Computed values

We ran vdW-DF3-opt1 on CsTaO3 (Pm-3m) and found that its mean electron effective mass is 0.40 m_e.
We ran PET-OMat-S (machine-learned potential) on Pd3Ir4V (I4/mmm) (remark: without LO-TO splitting) and found that its highest zone-center phonon frequency is 229 cm-1.
We ran PBEsol on TaBiBa2O6 (R-3) and found that its formation energy is -2.66 eV/atom.
When Al3In3As2Sb4 (P3m1) is calculated with PET-OMAD-S (machine-learned potential), the shear modulus (Hill average) is 24.15 GPa, the Young's modulus (Hill average) is 62.29 GPa, the elastic constant C11 is 82.89 GPa, the elastic constant C12 is 36.49 GPa, the elastic constant C13 is 27.06 GPa and the elastic constant C33 is 97.34 GPa.
We ran HSE06 on SnZn2Ag4SiO8 (P1) (-0.8% biaxial strain in the (100) plane) and found that its calculated smallest direct gap is 1.689 eV, its energy relative to the unstrained cell is 0.674 meV/atom and its mean in-plane stress, positive in tension is -0.935 GPa.
When NbPtCu4 (F-43m) (+1.2% biaxial strain in the (001) plane) is calculated with LDA, the density of states within about 0.2 eV of the Fermi level is 0.599 states/eV per atom.
When rhombohedral CrCl3 (R-3) is calculated with rev-vdW-DF2, the largest spin moment on one atom is 2.842 μB. In experiments on it, the ordered moment is 2.86 μB (for Cr, at 5.5 K, by neutron diffraction, on a single crystal).
We ran LDA on ZrHfO4 (P21/c) (remark: doubtful: it includes the strain energy of another functional's geometry) and found that its energy relative to the I41/a structure is 60.67 meV/atom.
When Ba3SiS (Imma) is calculated with MACE-MPA-0+D3(BJ) (machine-learned potential), the formation energy is -0.93 eV/atom.
When rock-salt PbS (+1% biaxial strain in the (110) plane) is calculated with r²SCAN, the energy relative to the unstrained cell is 1.669 meV/atom and the mean in-plane stress, positive in tension is 1.037 GPa.
When HgSrGeSe4 (Ama2) is calculated with HLE16, the hole mass (harmonic mean over directions) is 0.923 m_e.
When ferroelectric TaLiO3 (+2% uniaxial strain along [1-100], other dimensions held) is calculated with HSE06, the mean distance to the nearest neighbour is 1.942 Å, the shortest distance from Ta to its first shell of neighbours is 1.906 Å and the longest distance from Ta to its first shell of neighbours is 2.097 Å.
We ran PBEsol on TiHfN2O (I4mm) and found that its calculated band gap is 0.99 eV.
When Ag2CsRbTe2 (P-3m1) is calculated with PET-MAD-S 1.6 (machine-learned potential), the volume is 36.2 Å³/atom.
We ran MACE-MPA-0 (machine-learned potential) on NbWMo (C2/m) (at 16 GPa) and found that its volume is 15.8 Å³/atom.
When Si (I4/mmm) is calculated with HSE06 (remark: doubtful), the mean Fermi velocity is 19.79 10⁵ m/s.
We ran r2SCAN+rVV10 on NiSe2 (Pa-3) and found that its formation energy is -0.28 eV/atom. Measurements on it find a formation enthalpy of -108.9 kJ/mol (298 K, quoted from Gmelin's Handbook of Inorganic Chemistry).
We ran HSE06 on AlGa5N3P3 (P3m1) (remark: doubtful: it includes the strain energy of another functional's geometry) and found that its formation energy is -0.35 eV/atom.
We ran PET-OMat-S (machine-learned potential) on Cu2Y2Te (P-6m2) and found that its elastic constant C44 is 24.26 GPa, its Poisson's ratio (Hill average) is 0.351, its longitudinal speed of sound in a polycrystal is 4.003 km/s, its transverse speed of sound in a polycrystal is 1.917 km/s and its elastic Debye temperature is 224.6 K.
We ran r²SCAN on BaSe (P63/mmc) and found that its mean electron effective mass is 0.55 m_e.
We ran r²SCAN on SnAuAgO2 (C2/c) (on the lattice of AgAuPbO2) and found that its elastic Debye temperature is 181.6 K.
When C10F8 (P21/c) (+0.8% uniaxial strain along [010]) is calculated with r2SCAN+D3(BJ), the energy relative to the unstrained cell is 0.008 meV/atom and the uniaxial stress, positive in tension is 0.074 GPa.
We ran HSE06@PBE on LaCN2Cl (P21/m) (-3.6% biaxial strain in the (001) plane, other dimensions held) and found that its calculated band gap is 4.97 eV.
When InVO4 (Cmcm) (at 5 GPa) is calculated with HSE06, the calculated smallest direct gap is 4.850 eV.